DFT results

| Crystal | Space group | System | measured | Functional | Remark | Work function [eV] |
|---|---|---|---|---|---|---|
| (0 1 0) PtNiSi2 surface | No. 31 | t_film = 5.4 Å | - | r²SCAN | - | 5.09 |
| CdSn3O4 | - | Al dopant on a Sn site (site 1 of 2) in a sheet, Al doping level: 8.33% | - | r²SCAN | doubtful | 3.78 |
| Cu2Al3 | - | film with its surfaces parallel to the (010) planes, ≈9-Å-thick layer, film plane {331} in the underlying cubic frame | - | r²SCAN | - | 4.22 |
| (11-20) MgPb surface | No. 166 | t_film = 8.9 Å | - | PBE | - | 3.68 |
| CuO (cupric oxide) | - | film with its surfaces parallel to the (101) planes, thickness ≈ 10 Å, S substituted for the outermost O | - | PBEsol | - | 5.15 |
| (1 0 0) In2GaSb3 surface | No. 119 | t_film = 6.8 Å | - | PBEsol | - | 4.60 |
| clinocervantite (antimony tetroxide) | - | (1 0 0)-oriented surface, t_film = 8.7 Å | - | PBEsol | - | 5.44 |
| (1 1 0) Ti2PdZn surface | No. 123 | t_film = 9.0 Å | - | PBE | - | 4.52 |
| (0 1 0) Mo3Al surface | No. 71 | t_film = 6.6 Å | - | PBEsol | - | 4.87 |
| TiSi | Cmmm | (010) surface, 10.5 Å film | - | PBE | - | 3.65 |
| TiSe2 (titanium diselenide) | - | Hf dopant on a Ti site in a sheet, Hf doping level: 25% | - | PBE | - | 5.35 |
| (1 0 0) FeCoNi surface | No. 107 | t_film = 4.9 Å | - | PBEsol | - | 4.57 |
| (0 1 0) FeNiB surface | No. 46 | t_film = 10.0 Å | - | PBEsol | - | 4.04 |
| YMnAl | - | film with its surfaces parallel to the (100) planes, ~10 Å thick, indexed on the ordered crystal's axes, outermost Al replaced by Pb | - | PBE | - | 3.64 |
| (11-20) ordered AlSb0.5P0.5 surface | No. 160 | t_film = 6.2 Å | - | PBEsol | - | 5.15 |
| 2H-TaS2 | P63/mmc | sheet, 4 layers | TaS2 (P63/mmc): work function 5.6 eV | WC | - | 5.98 |
| (0 1 0) PtPdSi2 surface | No. 11 | t_film = 3.6 Å | - | r²SCAN | - | 5.10 |
| SnSb (tin antimonide) | No. 119 | (1 0 0)-oriented surface, t_film = 14.9 Å | - | PBEsol | - | 4.24 |
| (1 0 0) O'3-sodium nickel oxide surface | - | t_film = 7.5 Å | - | PBEsol | - | 5.72 |
| (0 1 0) TaAsP surface | No. 12 | t_film = 10.0 Å | - | r²SCAN | - | 4.71 |
| NiSi2 (nickel disilicide) | - | film with its surfaces parallel to the (111) planes, ~9 Å thick | - | PBE | - | 4.47 |
| (11-20) CoFe surface | No. 187 | t_film = 4.8 Å | - | PBE | - | 3.40 |
| In3Te4 | R-3m | sheet, 1 layer | - | LDA | - | 5.11 |
| (10-10) TiTaN2 surface | No. 164 | t_film = 10.2 Å | - | PBE | - | 4.07 |